1. InAl₃N₄ in Cm, #8: r²SCAN atomic volume 11.6 Å³/atom
2. pyrochlore iridate Nd₂Ir₂O₇: r²SCAN atomic volume 12.8 Å³/atom
3. CaLa2SnO6 in P21/c: r2SCAN+rVV10 atomic volume 14.2 Å³/atom
4. NaCo₂As₂ in I4/mmm, #139: r²SCAN atomic volume 17.0 Å³/atom
5. AgScS₂ in I4̄2d, #122: r²SCAN atomic volume 24.2 Å³/atom
6. Na₂AgAs in Pnma, #62: r2SCAN+rVV10 atomic volume 22.6 Å³/atom [lab value: Na2AgAs (C2221): volume 22.60 Å³/atom (diffraction)]
7. TaNbC₂ in P6₃/mmc, #194: GGA-PBEsol atomic volume 10.9 Å³/atom
8. Hf₄Ta₂TlB₈Bi in C2/c, #15: r²SCAN atomic volume 13.5 Å³/atom
9. Li₂HfI₆ in R3̄, #148: HSE06+D3 atomic volume 31.5 Å³/atom
10. MgBe₃Te₄ in I4̄2m, #121: r2SCAN+rVV10 atomic volume 24.9 Å³/atom
11. BaBiO₂(NO₃) in Cm, #8: r²SCAN atomic volume 16.7 Å³/atom
12. Cu₃GeS₄ in I4̄2m, #121: r²SCAN atomic volume 18.0 Å³/atom [lab value: Cu3GeS4 (C2/c): volume 28.57 Å³/atom (296 K, diffraction)]
13. LiAgF₆ in R3̄, #148: r2SCAN+rVV10 atomic volume 11.4 Å³/atom
14. Sr2Th3Hf5N10 in C2/m: r²SCAN atomic volume 14.1 Å³/atom
15. GdHf₇HO₁₅ in P1, #1: r²SCAN atomic volume 11.9 Å³/atom
16. LiNbPd₁₆Zn₈Al₆ in Fm3̄m, #225: r²SCAN atomic volume 14.2 Å³/atom